Computed values

Calculations on the Hg5SSe4 (11-20) surface in R3m (8.6 Å thick layer) with r2SCAN meta-GGA yield an E_vac − E_VBM of 5.5 eV.
With DFT (PBEsol), we obtain for the VTiGe2Si2 (1 1 0) surface in F222 (6.2 Å thick layer) a ⟨dNN⟩ of 2.428 angstrom, a height difference between the highest and lowest nuclei in the film of 5.816 angstrom and a smallest interatomic separation of 2.378 angstrom.
With r2SCAN meta-GGA, we obtain for AlNbTa2CN3 in Pmm2 a theoretical density of 10.74 g cm⁻³, a ⟨dNN⟩ of 2.116 angstrom, a lattice parameter a of 3.036 angstrom, a cell length b of 4.347 angstrom, a cell length c of 6.278 angstrom and an average nearest-neighbor distance around Nb (CN = 6) of 2.274 angstrom.
With DFT (PBE), we obtain for the B20 MnSi (0 0 1) surface in P213 (8.9 Å thick layer) (remark: doubtful: it includes the strain energy of another functional's geometry) a surface energy per unit area of 2.1 J/m^2.
With MACE-MPA-0 (machine-learned potential), we obtain for the ZnMg3O4 (1 1 0) surface in P4/mmm (6.3 Å thick layer) a surface energy per unit area of 0.7 J/m^2.
With DFT-LDA, we obtain for the (001) surface of Co3Se4 in C2/m (15.8 Å film) a density of states at the Fermi energy of 0.954 states/eV per atom, a spin polarization P close to the Fermi level of 0.27 % and a largest local spin magnetic moment μ_spin of 0.254 Bohr magnetons.
With rev-vdW-DF2, we obtain for PdPtSe3Te in P21 a theoretical density of 8.087 g cm⁻³, a ⟨dNN⟩ of 2.489 angstrom, a lattice parameter a of 6.090 angstrom, a cell length b of 5.961 angstrom, a cell length c of 7.535 angstrom and a cell angle beta (conventional cell) of 90.77 deg.
With RPBE, we obtain for a slab model of the (0001) surface of Ga3Pt2 (~10 Å thick, outermost Ga replaced by Ge) an electronic DOS in a window of about ±0.2 eV centered on the Fermi energy of 0.482 states/eV per atom.
Calculations on In2SbI in P63mc with DFT-LDA (remark: doubtful: it includes the strain energy of another functional's geometry) yield a formation enthalpy of -0.1 eV/atom.
Calculations on Cl substituting for Te in Li5GaN2Te in P4/mmm (1 in 4) with SevenNet-0 (machine-learned potential) yield a substitutional energy of -1.6 eV.
Calculations on the Al2NiRu (1 1 0) surface in P4/mmm (8.4 Å thick layer) with r2SCAN meta-GGA yield a surface energy per unit area of 2.1 J/m^2.
Calculations on the Ta2O5 (1 0 0) surface in Cmmm (5.8 Å thick layer) with r2SCAN meta-GGA yield an EA of 3.6 eV. In experiments on Ta2O5 (phase not stated), the electron affinity is 3.3 eV.
Calculations on the monoclinic HfO2 (0 0 1) surface (7.8 Å thick layer) with DFT-LDA (remark: doubtful: the cells may differ in a second way, such as a distortion that only some of them made, so their differences needn't come from the stated change) yield an EA of 3.5 eV. In the lab, HfO2 (phase not stated) shows an electron affinity of 2.5 eV.
Calculations on hexagonal tungsten bronze-type AlF3 with DFT (PBEsol) yield a lattice parameter a of 6.982 angstrom, a cell length b of 12.04 angstrom and a cell length c of 7.158 angstrom. Experimentally, it has a = 6.931, b = 12.002, c = 7.134 Å (diffraction, on the paper's own axes).
Calculations on the Co3Fe (0 0 1) surface in C2/c (6.1 Å thick layer) with DFT (PBEsol) yield a ⟨dNN⟩ of 2.423 angstrom, a height difference between the highest and lowest nuclei in the film of 4.108 angstrom and a smallest interatomic separation of 2.406 angstrom.
Calculations on a two-dimensional structure of 1T-PtSSe (1-layer) with DFT-LDA (remark: doubtful) yield an E_vac − E_VBM of 6.5 eV.
With DFT (PBE), we obtain for In2SiGeO7 in Imma an average electron effective mass of 0.22 m₀.
Calculations on a neutral P(As) center in AlGa2P2As in Cm (relative to the pure elements, supercell of 36 atoms) with PET-OMAD-S+D3(BJ) (machine-learned potential) yield a defect formation enthalpy ΔHf of -0.2 eV.
Calculations on a neutral Li(i) center in rock-salt CdS (supercell of 32 atoms) with optB88-vdW yield a calculated electronic gap between occupied and empty levels of 0.000 eV.
With PBE+D3(BJ), we obtain for a neutral H interstitial in InGa3Se3S in P3m1 (32-atom cell) (remark: doubtful: the moment doesn't fit the electron count, so bands are partly filled on this k-mesh) a total magnetic moment per cell of 0.556 Bohr magnetons and a largest local spin magnetic moment μ_spin of 0.072 Bohr magnetons.
Calculations on a Bi(Sn) center in SnHfS2Se2 in P3m1 (1/4 substitution) with PBE+D3(BJ) yield a lattice parameter a of 3.730 angstrom, a cell length c of 11.90 angstrom, a doped-site bond distance d_avg, averaged over the 6 nearest neighbours of 2.763 angstrom and an atomic volume change ΔΩ/Ω0 of 1.659 %.
Calculations on an As(Te) center in a sheet of PtTiSe3Te (As doping level: 12.5%) with DFT (PBEsol) yield a vertical distance between the top and bottom atoms of 3.505 angstrom, a doped-site bond distance d_avg, averaged over the 3 nearest neighbours of 2.622 angstrom and a relative change in area per atom of -0.948 %.
Calculations on antiperovskite Ca3PbO in Pm-3m with DFT (PBE) yield a maximum zone-centre vibrational frequency of the computational cell of 269.4 cm⁻¹.
With RPBE, we obtain for the (010) surface of PdTeSe in C2/m (7.9 Å film) a work function of 4.7 eV.